DFT results

BiAlV2O8 (#164) by r²SCAN shifted to the HSE06 gap with spin–orbit coupling => n_∞ 2.14, high-frequency dielectric constant 4.59, refractive index at 589 nm 2.23, birefringence Δn at long wavelengths 0.085, Δn at 589 nm 0.070, Abbe value 18
NiBr2 (R-3m) by r²SCAN+U+rVV10 => T_MFA 66 K, Curie-Weiss temperature θ_CW 44 K; vs observed: Curie-Weiss temperature = 48 K (in the basal plane, from the magnetic susceptibility, on a single crystal)